| Crystal | Symmetry | System | Theory | Remark | Result | observed |
|---|---|---|---|---|---|---|
| HfN8Sc5Ta | Immm, no. 71 | - | r²SCAN | - | ρ 6.42 g/cm³; decomposition energy ΔEd (compound minus competing phases) 57 meV atom⁻¹; cohesive energy (E_coh) 6.77 eV atom⁻¹ | - |
| SnSbSe2I | P321 | (0001) surface | r2SCAN+rVV10 | - | E_surf 0.11 J/m^2 | - |
| F6NO2P | Cmmm, no. 65 | - | HSE06+D3 | - | calculated minimum direct energy gap 5.60 eV; ρ 2.55 g/cm³; decomposition energy ΔEd (compound minus competing phases) 7 meV atom⁻¹ | - |
| Li2Ni5O6 | P-3m1, no. 164 | face: (1 0 8) | r2SCAN+U+rVV10 | - | average surface energy γ_avg of the Wulff particle 0.73 J/m^2; percentage of total facet area from the dominant form in the equilibrium morphology 65 %; equilibrium crystal shape (ECS) flatness 4.47; elongation of the equilibrium morphology 1; formation energy ΔEf for a 5 nm crystallite -1.305 eV atom⁻¹ | - |
| samarium pyrogermanate (Sm2Ge2O7) | P4_12_12, no. 92 | - | r²SCAN | - | bulk modulus 142 GPa | - |
| Ta5Zn | Cmmm | (201) surface | r²SCAN | - | E_surf 2.55 J/m^2 | - |
| KSc17Se25 | Cm, no. 8 | - | r²SCAN | - | E_f -1.92 eV atom⁻¹ | - |
| ordered CsSe1.5S0.5 | P2_1/c, no. 14 | - | r2SCAN+rVV10 | - | net magnetic moment μ 0.00 μB per atom | - |
| AsCo4Ge3 | Pm, no. 6 | nonmagnetic calculation | r²SCAN | - | ρ 8.50 g/cm³; cohesive energy (E_coh) 4.29 eV atom⁻¹; electronic DOS g(EF) 0.418 per eV per atom | - |
| Hf2NTi | Immm, no. 71 | (103) surface plane | r²SCAN | - | E_surf 1.92 J/m^2 | - |
| tetracalcium aluminoferrite (Ca2FeAlO5) | Pmc2_1, no. 26 | - | r2SCAN+U | - | ρ 3.85 g/cm³; decomposition energy ΔEd (compound minus competing phases) 21 meV atom⁻¹ | Ca2FeAlO5 (brownmillerite, Ima2): density 3.73 g/cm³ |
| Ag7Ga6Te13 | C2, no. 5 | (001) surface plane, slab: large | r²SCAN | - | E_ads of COOH (r2SCAN) -0.91 eV; E_ads of HCOO (r2SCAN) -0.75 eV; r2SCAN adsorption energy difference (COOH minus HCOO) -0.17 eV | - |
| Cs2Ge2Pt | P-1, no. 2 | (001) surface plane | r2SCAN+rVV10 | perhaps lowered by a distortion | E_surf 0.32 J/m^2 | - |
| GeLi6Te | I4_1/amd, no. 141 | - | HSE | - | calculated electronic band gap 0.85 eV | - |
| InAlAs2 | R3m | (10-11) surface | r2SCAN+rVV10 | - | E_surf 0.99 J/m^2 | - |
| Cs2NiPd29S4 | P1 | - | r²SCAN | the magnetic order is undecided | net magnetic moment μ 0.18 μB per atom | - |
| Si3CO4 | Cmcm | - | DD-RSH-CAM | - | calculated Eg^dir − Eg (DD-RSH-CAM) 0.02 eV | - |
| Bi3Mn2S8Sb | Cm, no. 8 | - | r2SCAN+rVV10 | - | exfoliation energy normalised by in-plane area 32.8 meV/Å^2; exfoliation energy per unit area without the van der Waals term 14.2 meV/Å^2 | - |
| La2Zn2SbAsO2 | Pmma | - | HSE | - | calculated minimum direct energy gap 0.99 eV; calculated fundamental gap including spin–orbit effects 0.82 eV; ρ 6.49 g/cm³; decomposition energy ΔEd (compound minus competing phases) 9 meV atom⁻¹ | - |
| CuLuO6Y2 | P2/c, no. 13 | - | r²SCAN | - | bulk modulus 160 GPa | - |
| Ag47RhS24 | Amm2, no. 38 | - | r2SCANh | - | E_f -0.14 eV atom⁻¹ | - |
| C8Hf4KNb8Se8 | P3m1, no. 156 | - | r²SCAN | - | atomic volume 18.6 Å^3/atom | - |
| CeO6OsRa2 | P6_3/mmc, no. 194 | (11-20) surface plane | r²SCAN | - | CO adsorption energy (ΔE_ads) at a cationic metal or metalloid center -2.59 eV | - |
| BaBeO2 | Cmce, no. 64 | - | HSE | - | calculated electronic band gap 5.53 eV | - |
| C15 TaCo2 | Fd-3m | - | r²SCAN | - | atomic volume 12.8 Å^3/atom | volume 12.59 Å³/atom (diffraction) |
| O12Si5Zn2 | C2, no. 5 | - | r2SCAN+rVV10 | - | atomic volume 13.4 Å^3/atom | - |
| CoRh2Ti | P4/mmm, no. 123 | - | r²SCAN | - | net magnetic moment μ 0.60 μB per atom | - |
| Sc5Ti4N7 | R-3m | - | r²SCAN | - | ρ 4.53 g/cm³ | - |
| decafluorobiphenyl (C12F10) | Fdd2, no. 43 | - | HSE | - | calculated minimum direct energy gap 4.94 eV | - |
| Ba3C12O2 | P-3m1, no. 164 | - | r²SCAN | - | atomic volume 14.1 Å^3/atom | - |
| Al8HfNi10Zn | I4/m, no. 87 | - | r²SCAN | - | E_f -0.60 eV atom⁻¹ | - |
| AsClO4Sr2 | Cmce, no. 64 | - | r²SCAN | - | net magnetic moment μ 0.00 μB per atom | - |